With rev-vdW-DF2, we obtain for a sheet of Ge2SSe (P21/m) (1 layer) a calculated direct gap Eg,dir of 1.382 eV. Experimentally, bulk Ge2SSe (alloy, Pnma) has a smallest direct gap of 1.38 eV (polarised absorption and photoreflectance).